Calculated properties

crystal	symmetry	case	theory	result	observed
Hf3Sn	Pm-3m	-	r²SCAN	density of states within about 0.2 eV of the Fermi level 0.752 states/eV per atom; mean Fermi velocity 3.310 10⁵ m/s	-
Zr2N2Te	Immm	(001)-plane biaxial strain: +1%	r2SCANh	onset of strong absorption (10 per μm) 3.012 eV; reflectance at 589 nm 27.37 %; refractive index at 589 nm 3.193; extinction coefficient at 589 nm 0.048; refractive index at 193 nm 2.032; extinction coefficient at 193 nm 1.532	-
Sn3PtS7Te	R3m	+3% [0001] uniaxial strain	SCAN	theoretical smallest direct gap 0.735 eV	-
B20 iron monosilicide	-	(110)-plane biaxial strain: -1.5%	HSE06	density 6.770 g/cm³; mean distance to the nearest neighbour 2.226 Å; shortest distance from Fe to its first shell of neighbours 2.213 Å; longest distance from Fe to its first shell of neighbours 2.694 Å; strain normal to the (110) plane 0.800 %	unstrained FeSi (P213): density = 6.1 g/cm³
V10Ru	C2/m	-	r²SCAN	lattice constant a 12.22 Å; lattice constant b 4.239 Å; lattice constant c 6.446 Å; density 6.984 g/cm³; mean distance to the nearest neighbour 2.530 Å; β of the conventional cell 119.6 °	-
Ga2SbAs	Cm	Cm order with 54% unlike pairs	HSE06	theoretical band gap 0.25 eV	GaAs0.5Sb0.5 (alloy, F-43m): band gap = 0.81 eV
hexagonal tantalum diboride	-	-1% [0001] uniaxial strain	HSE06	theoretical band gap 0.00 eV	unstrained TaB2 (P6/mmm): band gap = 0 eV (metallic, no gap)
chalcopyrite magnesium silicon arsenide	-	-	r²SCAN	lattice constant a 5.911 Å; lattice constant c 10.70 Å; density 3.593 g/cm³; mean distance to the nearest neighbour 2.424 Å	a = 5.908, c = 10.6 Å